First-principles data

We ran PBEsol on In3Al2GaN6 [Cm] and found that its shortest distance between two atoms is 1.864 Å.
We ran PBE on the neutral Ga_Mn defect in Ga₄Mn [Im3̄m] (30-atom host supercell) and found that its density of states within about 0.4 eV of the Fermi level is 0.421 states/eV per atom, its spin polarisation near the Fermi level is 8.13 %, its net spin moment of the cell is 1.931 μB and its largest spin moment on one atom is 1.145 μB.
When Si₇C [P4̄3m] is calculated with PET-OMAD-S (machine-learned potential), the highest zone-centre vibration of the computed cell is 592.9 cm⁻¹ and the energy of mixing from C and Si in the Fd-3m structure is 136.9 meV/atom.
When Ga₄TeSSe₂ [P3m1] is calculated with r²SCAN+D3(BJ), the hole mass (harmonic mean over directions) is 0.278 m_e, the shear modulus (Hill average) is 19.55 GPa, the Young's modulus (Hill average) is 48.36 GPa, the highest zone-centre vibration of the computed cell is 318.5 cm⁻¹, the energy of mixing from Ga2TeSe and Ga2SSe in the P-6m2 structure is 21.26 meV/atom and the Poisson's ratio (Hill average) is 0.237.
When ordered InP₀.₆As₀.₄ [I4̄m2] is calculated with HSE06, the calculated smallest direct gap is 1.010 eV. When InP0.6As0.4 (alloy, F-43m) is measured, the band gap is 0.93 eV (film, 4 K, photoluminescence).
We ran PW91 on FeCo [Cmme] and found that its density of states within about 0.2 eV of the Fermi level is 1.085 states/eV per atom, its mean Fermi velocity is 2.836 10⁵ m/s, its spin polarisation near the Fermi level is -53.51 % and its largest spin moment on one atom is 2.439 μB. Experiment gives Fe0.5Co0.5 (B2, Pm-3m) an ordered moment of 3 μB (for Fe, ordered alloy, approximate value, polarised neutron diffraction).
We ran LDA on the neutral Hᵢ defect in Cr₂CGe MAX phase (32-atom host supercell) and found that its density of states within about 0.4 eV of the Fermi level is 0.951 states/eV per atom.
We ran r2SCAN on ordered Mg₀.₅Zn₀.₅O [R3̄m] and found that its calculated band gap is 3.38 eV. In experiments on Mg0.5Zn0.5O (alloy, P63mc), the band gap is 4.5 eV (film).